Sn2CuCo in P-3m1, no. 164 was studied in r²SCAN, where its atomic volume equals 17.6 Å3/atom.
Within PBE+D3, SnZnO3 in C2/m, no. 12 (+3.6% strain applied along the [010] axis) (remark: doubtful: it includes the strain energy of another functional's geometry) is found to have a strain energy per atom of 6.091 meV per atom.
HCrO2 in Pm, no. 6 (-1.2% strain applied along the [001] axis) was studied in RPBE, where its magnetic moment equals 0.00 μ_B/atom.
Within PBE0, pre-perovskite TiPbO3 in I4/m, no. 87 is found to have a calculated band-gap energy of 4.41 eV.
Sn6PdAu5 in P-3m1, no. 164 was studied in vdW-DF, where its atomic volume equals 25.4 Å3/atom.
Sn6Cu5Co in P-3m1, no. 164 was studied in PBEsol (remark: doubtful: it includes the strain energy of another functional's geometry), where its ΔEf equals -0.05 eV per atom.
ZnCdMg2Se4 in P4/mmm, no. 123 was studied in SevenNet-l3i5 (machine-learned potential), where its B0 equals 66 GPa.
ordered InAs0.75Sb0.25 in P3m1, no. 156 was studied in PBE, where its atomic volume equals 31.3 Å3/atom.
TiSc3N4 in Pm-3m, no. 221 (+3% strain applied along the [111] axis) was studied in LDA, where its calculated band-gap energy equals 0.00 eV.
Within r²SCAN, a two-dimensional crystal of InBiSe3 (uniaxial strain εyy = +3.6%, y in-plane and ⊥ shortest lattice vector) is found to have a calculated band-gap energy of 1.09 eV.
Within PBE, NaNdS2 in R-3m (+1% biaxial strain in the (0001) plane, other dimensions held) is found to have a wavenumber of the lowest-lying optical phonon at the Brillouin zone centre (negative if imaginary) of 103.1 cm⁻¹.
Within PBE, ordered In0.5Al0.5N in P3m1, no. 156 ((0001) biaxial strain, ε = -2%) is found to have an a of 3.270 Å, a lattice constant c of 5.566 Å, a mass density of 5.471 g/cm^3, a mean nearest-neighbour (NN) spacing of 1.955 Å, a shortest N–neighbor distance in the first coordination shell of 1.873 Å and a longest N–neighbour distance in the first coordination sphere of 2.196 Å.
TiVGeSi3 in C2 (+1.6% uniaxial strain along [001]) was studied in RPBE, where its N(E) within ~0.2 eV of EF equals 0.351 states/eV per atom.
cubic RuSrO3 was studied in r²SCAN, where its N(E) within ~0.2 eV of EF equals 0.235 states/eV per atom, its spin polarisation in the vicinity of the Fermi level equals -59.77 % and its largest local spin magnetic moment μ_spin equals 1.626 Bohr magnetons. Experimentally, RuSrO3 (perovskite, Pnma) has an ordered moment of 1.4 μB (for Ru, neutron diffraction).
spinel Co3O4 was studied in PBEsol, where its largest local spin magnetic moment μ_spin equals 2.007 Bohr magnetons. As measured, it has an ordered moment of 3.26 μB (spinel, for Co, 4.2 K, Co2+ on tetrahedral A sites).
BiSb3S2Te4 in Cm, no. 8 (+0.8% strain applied along the [100] axis) was studied in PBE+D3(BJ), where its strain energy per atom equals 0.183 meV per atom and its uniaxial stress σ (positive in tension) equals 0.258 GPa.
Within MS2, TiGeSi in F222, no. 22 (remark: doubtful: it includes the strain energy of another functional's geometry) is found to have a ΔEf of -0.46 eV per atom.
rhombohedral YOF (initial symmetry R-3m) was studied in SevenNet-l3i5 (machine-learned potential), where its ΔEf equals -3.87 eV per atom. In experiments on it, the formation enthalpy is -1235 kJ/mol, or -4.266 eV/atom (powder, 298 K, oxide melt drop solution calorimetry).
Within BLYP, Cr2SrAs2 in I4/mmm, no. 139 (+1.2% strain applied along the [001] axis) is found to have a calculated band-gap energy of 0.00 eV. In experiments on unstrained Cr2SrAs2 (I4/mmm), the band gap is 0 eV (metallic, no gap).
Co3Sc2Si5 in C2/c, no. 15 was studied in PBE, where its ΔEf equals -0.74 eV per atom.
PdPtFe2 in Cmmm, no. 65 (under 8 GPa) was studied in PBEsol, where its calculated band-gap energy equals 0.00 eV.
CdSbAlS4 in I-4 (at 4.5 GPa) was studied in PBEsol, where its atomic volume equals 21.6 Å3/atom.
α-Si3N4 in P31c (-3% biaxial strain in the (0001) plane, other dimensions held) was studied in GFN1-xTB (tight binding), where its strain energy per atom equals 29.23 meV per atom and its mean biaxial stress (tension positive) equals -14.33 GPa.
Within r²SCAN, AlGaS3 in R-3, no. 148 is found to have a harmonic mean of the directional hole effective masses of 0.631 m_e.
PbHg4S5 in Imm2 (+2% biaxial strain in the (100) plane) was studied in PBE, where its me* equals 0.56 m_e.
Within r²SCAN, greenockite (CdS) (sheared by +6.75% between the [11-20] and [0001] axes) (remark: without LO-TO splitting) is found to have a highest phonon wavenumber at q = 0 (without LO–TO splitting) of 294 cm⁻¹. Experiment gives CdS (F-43m) a highest zone-centre phonon of 246 cm⁻¹ (film, 4.1 nm, 100 K, in situ resonant Raman).
Within LDA, tetragonal HfO2 (under 2 GPa) is found to have an atomic volume of 10.6 Å3/atom. In experiments on HfO2 (P21/c) at ambient pressure, the volume is 11.53 Å³/atom (diffraction).
Within MACE-MPA-0 (machine-learned potential), AlGaInP3 in Imm2, no. 44 ((001) biaxial strain, ε = -2%) is found to have a strain energy per atom of 6.358 meV per atom and a mean biaxial stress (tension positive) of -2.252 GPa.
Within PBEsol, Heusler AlFe2Mn (remark: not the ground state) is found to have a magnetic moment of 0.51 μ_B/atom. Experimentally, it has a saturation moment per atom of 0.3425 μB (2 K, spontaneous magnetization).
Within PBE, NbRuBa2O6 in P4/mmm, no. 123 is found to have a mass density of 6.836 g/cm^3, a mean nearest-neighbour (NN) spacing of 2.180 Å, an a of 4.110 Å, a lattice constant c of 8.118 Å and a mean distance d_avg of the 12 nearest atoms from the Ba site of 2.897 Å.
Within PBE, MnSiCO in Cm, no. 8 ((001) biaxial strain, ε = +1.5%) is found to have a longest O–neighbour distance in the first coordination sphere of 1.765 Å and an out-of-plane strain normal to (001) of -0.714 %.
PbCdTe2 in P3m1, no. 156 was studied in mBJ (remark: doubtful), where its harmonic mean of the directional hole effective masses equals 0.569 m_e.